Within r2SCAN, BGaAlP3 (P3m1, trigonal) is found to have a formation energy of -0.34 eV per atom.
Ir7NiTa4 (C2/m, monoclinic) ((001)-plane biaxial strain: +2%) was studied in r2SCAN, where its longest distance from Ni to its first shell of neighbours equals 2.792 Å and its strain normal to the (001) plane equals -1.946 %.
InAg2 (C2/c, monoclinic) was studied in MS0, where its volume equals 18.4 Å³ per atom.
Al2GaInN4 (R-3m, rhombohedral) was studied in HSE06, where its calculated smallest direct gap equals 3.811 eV.
Cs2PbF2At2 (I4/mmm) (at 1.5 GPa) was studied in r2SCAN, where its lattice constant a equals 5.022 Å, its lattice constant c equals 18.46 Å, its density equals 6.641 g/cm³, its mean distance to the nearest neighbour equals 2.935 Å and its mean distance from the F site to its 2 nearest neighbours equals 2.511 Å.
Within PBEsol+DMFT, Mn3Te4 (R-3m, rhombohedral) is found to have a largest lasting moment of a d shell in the paramagnet of 4.087 μB and a largest instantaneous moment of a d shell of 4.161 μB.
Sn3Ge2Si (P3m1, trigonal) was studied in HSE06 (remark: doubtful: it includes the strain energy of another functional's geometry), where its formation energy equals 0.07 eV per atom.
Within r2SCAN+D3(BJ)-ATM, beta-Ge3N4 (P63/m) (at 15 GPa) is found to have a lowest optical phonon at the zone centre (negative if imaginary) of 94.31 cm⁻¹, a mean electronic relative permittivity of 4.559, a long-wavelength refractive index (mean over directions) of 2.135 and a birefringence (extraordinary less ordinary index) of 0.034. As measured, Ge3N4 (Fd-3m) at ambient pressure has a refractive index of 2.4 (Brillouin scattering combined with laser ultrasonics).